With r2SCAN+D4, we obtain for Al4 Fr1 Li1 Sb2 Te4 (No. 119) a bulk modulus K of 35 GPa.
With r²SCAN, we obtain for O5 Os1 Tl2 (No. 14) a bulk modulus K of 16 GPa.
Calculations on Be1 Ir1 (No. 187) with r²SCAN yield a bulk modulus K of 254 GPa.
With r²SCAN, we obtain for Ga1 In3 O6 (No. 33) a bulk modulus K of 152 GPa.
Calculations on C5 Sc3 Ti3 (No. 8) with GGA-PBEsol yield a bulk modulus K of 158 GPa.
Calculations on LiHg2 (P6/mmm) with r²SCAN yield a bulk modulus K of 41 GPa.
With r2SCAN+rVV10, we obtain for O4 Sb1 Sc1 (No. 30) a bulk modulus K of 188 GPa.
With r²SCAN, we obtain for Mg2RuH6 (Fm-3m) a bulk modulus K of 81 GPa.
With r2SCAN+rVV10, we obtain for Si1 Th1 (No. 63) a bulk modulus K of 103 GPa.
Calculations on cubic SrZrO$_3$ (No. 221) with r²SCAN yield a bulk modulus K of 166 GPa. As measured, SrZrO3 (Pnma) has a bulk modulus of 157 GPa (powder, quoted from McKnight et al. and Knight and Bull).
Calculations on Pb1 Sc2 Se4 (No. 62) with r2SCAN+rVV10 yield a bulk modulus K of 63 GPa.
With GGA-PBEsol, we obtain for Ge1 Ir2 Zn1 (No. 225) a bulk modulus K of 246 GPa.
With r2SCAN+rVV10, we obtain for As2 Ga4 S3 (No. 36) a bulk modulus K of 46 GPa.
Calculations on Cu1 La2 Ni2 (No. 63) with r²SCAN yield a bulk modulus K of 63 GPa.
Calculations on Cs3 Cu6 Re1 Se8 Te4 Ti2 (No. 1) with r²SCAN yield a bulk modulus K of 18 GPa.
Calculations on Al1 Ba1 Nd1 O4 (No. 19) with r²SCAN yield a bulk modulus K of 120 GPa.